Simulation summary

r2SCAN gives a free-standing 2D crystal of Bi3SbTe6 (+2.4% biaxial strain in its plane) (remark: doubtful) an electron affinity of 4.60 eV.
PBE gives HfZrO4 (hafnium zirconium oxide) (space group P-4m2, No. 115) (+2.4% biaxial strain in the (001) plane) a lowest optical phonon at the zone centre (negative if imaginary) of -62.86 cm⁻¹.
As measured, unstrained PbO2 (P42/mnm) has a highest zone-centre phonon of 653 cm⁻¹ (Raman). WC predicts that β-PbO2 (+1.6% uniaxial strain along [110]) (remark: without LO-TO splitting) has a highest zone-center phonon of 582 cm-1.
Experimentally, SbSeI (Pnma) has a volume of 31.15 Å³/atom (diffraction). PBE+D3(BJ) gives SbSeI (space group Pnma, No. 62) a volume of 30.7 Å³/atom.
PET-OMat-S (machine-learned potential) gives Re2Co4TlGa (space group R-3m) (remark: not the ground state) a lowest optical phonon at the zone centre (negative if imaginary) of 83.84 cm⁻¹.
PBEsol gives YLuO3 (yttrium lutetium oxide) (space group P3m1, No. 156) (+1.6% uniaxial strain along [0001]) a lattice constant a of 3.570 Å, a lattice constant c of 5.807 Å, a density of 8.082 g/cm³, a mean distance to the nearest neighbour of 2.221 Å, a shortest distance from Y to its first shell of neighbours of 2.174 Å and a longest distance from Y to its first shell of neighbours of 2.501 Å.
PBE0 gives Sc5Al3N8 (scandium aluminum nitride) (space group R-3m, No. 166) (at 8 GPa) a theoretical smallest direct gap of 3.382 eV.
As measured, Nb (Im-3m) has a volume of 18.07 Å³/atom (diffraction). GFN1-xTB (tight binding) gives face-centered cubic Nb a volume of 19.2 Å³/atom.
PET-OMat-S (machine-learned potential) gives Sc2AlP3 (scandium aluminum phosphide) (space group Immm, No. 71) (remark: without LO-TO splitting) a highest zone-center phonon of 338 cm-1.
PBEsol gives the Co-Ni-Cu compound Co2NiCu (space group R3m, No. 160) (+0.8% biaxial strain in the (10-10) plane) a magnetic moment of 0.91 μB/atom.
HSE06 gives SnGeSi6 (space group P-42m, No. 111) a theoretical smallest direct gap of 0.671 eV.
r2SCAN gives LiCaAlAs2 (lithium calcium aluminum arsenide) (space group Pmmm, No. 47) a theoretical band gap of 0.00 eV.
LDA gives Gd3AlC (gadolinium aluminum carbide) (space group Pm-3m, No. 221) a density of states within about 0.2 eV of the Fermi level of 0.529 states/eV per atom, a spin polarisation near the Fermi level of -17.13 % and a largest spin moment on one atom of 6.952 μB.
revPBE predicts that WMo7 (space group P2/m) has a density of states within about 0.2 eV of the Fermi level of 0.632 states/eV per atom.
PBE gives CsBaI3 (cesium barium iodide) (space group Pm-3m, No. 221) (on the lattice of CsPbI3) a theoretical smallest direct gap of 3.754 eV.
PBEsol predicts that Bi2RuFeO6 (bismuth ruthenium iron oxide) (space group R3, No. 146) (+1.6% uniaxial strain along [0001]) has a density of states within about 0.2 eV of the Fermi level of 0.699 states/eV per atom, a spin polarisation near the Fermi level of 18.12 % and a largest spin moment on one atom of 3.608 μB.
LDA gives K2Li8TaNbO10 (space group P1) (remark: doubtful) a hole mass (harmonic mean over directions) of 2.123 m_e.
PBE gives a sheet of MoS2 a mean in-plane Young's modulus of the sheet of 124.6 N/m.
PBE predicts that a free-standing 2D crystal of InSbTe3 (remark: doubtful) has an electron affinity of 4.54 eV.
SCAN predicts that CuInO2 (copper indium oxide) (space group P4mm, No. 99) has a density of states within about 0.2 eV of the Fermi level of 0.351 states/eV per atom and a mean Fermi velocity of 5.076 10⁵ m/s.
PBE predicts that pyrargyrite (Ag3SbS3) (space group R3c) (at 1 GPa) has an electron effective mass of 0.42 m_e.
When WSSe (P3m1) is measured, the optical gap is 1.9 eV (film, 1 layer, 0 K, photoluminescence). PBE+D3(BJ) predicts that WSSe (space group P-3m1, No. 164) (+2% biaxial strain in the (0001) plane, other dimensions held) has a theoretical band gap of 0.21 eV.
PET-OMAD-S (machine-learned potential) gives ZnC2Se2 (space group Pc, No. 7) a shear modulus (Hill average) of 40.01 GPa and a Young's modulus (Hill average) of 100.4 GPa.
PBE predicts that ZrGeO4 (space group Cmmm, No. 65) has a hole mass (harmonic mean over directions) of 1.769 m_e, a shear modulus (Hill average) of 102.3 GPa, a Young's modulus (Hill average) of 261.8 GPa, a Poisson's ratio (Hill average) of 0.280 and a longitudinal speed of sound in a polycrystal of 7.803 km/s.
PBE predicts that TaW4GeSi9 (space group I4mm, No. 107) (-1% biaxial strain in the (001) plane) has a theoretical band gap of 0.00 eV.
PBE gives CaCu5-type LaNi5 (space group P6/mmm, No. 191) a density of states within about 0.2 eV of the Fermi level of 1.038 states/eV per atom, a spin polarisation near the Fermi level of -20.41 % and a largest spin moment on one atom of 0.291 μB.
PBE gives ScBiGa2O6 (space group R3) a volume of 11.8 Å³/atom.
PBE gives Hf2SeSF4 (space group P4/mmm, No. 123) (+3.6% shear strain between [001] and [110]) a theoretical band gap of 1.20 eV.
r2SCAN predicts that B2 LuAu (space group Pm-3m) (+1% biaxial strain in the (001) plane) has a density of 14.26 g/cm³, a mean distance to the nearest neighbour of 3.042 Å, a shortest distance from Lu to its first shell of neighbours of 3.042 Å and a longest distance from Lu to its first shell of neighbours of 3.042 Å.
PBEsol predicts that Li2TaNbO6 (space group R-3) (-2.4% biaxial strain in the (0001) plane) has a lattice constant a of 5.038 Å, a lattice constant c of 13.97 Å, a density of 6.226 g/cm³, a mean distance to the nearest neighbour of 1.939 Å, a shortest distance from Nb to its first shell of neighbours of 1.971 Å and a longest distance from Nb to its first shell of neighbours of 1.971 Å.
SCAN predicts that V3Mn3Sn2 (space group P-6m2) (remark: doubtful) has a magnetic moment of 0.56 μB/atom.
optB88-vdW gives SnSiC2 (space group R3m, No. 160) a theoretical band gap of 1.07 eV.